Simulation summary

Formula  Symmetry  System  Theory  Remark  Theoretical minimum direct band gap [eV]  lab value
orthorhombic strontium zirconium trioxide  Pnma  -  PBEsol  -  3.761  -
SnGe2SSe2  P3m1  (11-20) face, t_film = 4.0 Å  r2SCAN+rVV10  -  1.601  -
tin(II) sulfate  Pnma  two-dimensional structure, 1L nanosheet  rev-vdW-DF2  -  4.407  -
OI-hafnium(IV) oxide  -  (001) face, t_film = 5.0 Å  HSE06@PBE  -  5.017  bulk HfO2 (monoclinic, P21/c): smallest direct gap 5.61 eV (powder, 300 K, diffuse reflectance)
CuPt-ordered GaP0.5As0.5  R3m  (11-20) face, t_film = 3.9 Å  PBE0@PBE  -  3.329  GaP0.5As0.5 (alloy, F-43m): smallest direct gap 2.04 eV (polycrystal, 1e+17 carriers per cm³, 300 K, electroreflectance)
In3PAsSb  -  (100)-oriented film, approximately 9 Å in thickness, {100}-oriented with respect to the parent tetragonal axes  HSE06@PBE  -  1.056  -
Ga2AlPAs2  P3m1  (11-20) face, t_film = 4.0 Å  PBE0@PBE  -  3.288  -
ordered W0.5Mo0.5O3  Pm  two-dimensional structure, 1L nanosheet  HSE06@PBE  -  3.708  -
sodium aluminum dioxide  Pna21  -  HSE06@PBE  -  5.474  -
Sr2TiSnO6  I4/m  (100) face, t_film = 5.6 Å  HSEsol  -  4.621  -
Al3PAs2  I-4m2  -  r2SCAN+D3(BJ)  -  2.191  -
GaAlTeO6  P-421m  -  HSE06@PBE  -  3.002  -
aluminium orthophosphate  P21  (001) face, t_film = 4.5 Å  HSE06  -  7.311  -
Ga3P2As  P3m1  (11-20) face, t_film = 7.7 Å  HSE06@PBE  -  2.204  -
wurtzite aluminum monophosphide  P63mc  (10-10) face, t_film = 16.7 Å  HSE06@PBE  -  2.695  bulk AlP (zincblende, F-43m): smallest direct gap 3.62 eV (300 K, excitonic gap, photoluminescence)
α-germanium(II) selenide  Pnma  two-dimensional structure, 1L nanosheet  HSE06@PBE  -  1.750  GeSe (Pnma): smallest direct gap 1.52 eV (nanostructure, 4 layers, diffuse reflectance)
vacancy-ordered double perovskite rubidium hexachloropalladate(IV)  -  -  HSEsol  -  2.337  -
2H-stannic sulfide  P-3m1  -  PBEsol+D3(BJ)  -  1.640  smallest direct gap 2.88 eV (CdI2 type (C6), direct transition, optical absorption)
PbSnS2  P21/m  two-dimensional structure, layer count 3  GLLB-SC  doubtful: the cells may differ in a second way, such as a distortion that only some of them made, so their differences needn't come from the stated change  1.928  -
zirconium(IV) silicate  F-43m  -  HSE06@PBE  -  6.480  -
Li2HOI  Pnma  (001) face, t_film = 6.6 Å  PBE  -  3.937  -
c-boron monophosphide  -  (110) face, t_film = 16.1 Å  HSE06@PBE  -  2.362  BP (F-43m): smallest direct gap 4.25 eV (film, photo- and electroreflectance)
titanium(IV) oxide  Pnma  -  HSE06  -  4.990  TiO2 (anatase, I41/amd): smallest direct gap 3.98 eV (experiment quoted from earlier work)
gallium sesquioxide  R-3  (11-20) face, t_film = 10.2 Å  PBE+D3  -  2.055  bulk Ga2O3 (β, C2/m): smallest direct gap 4.9 eV (ARPES)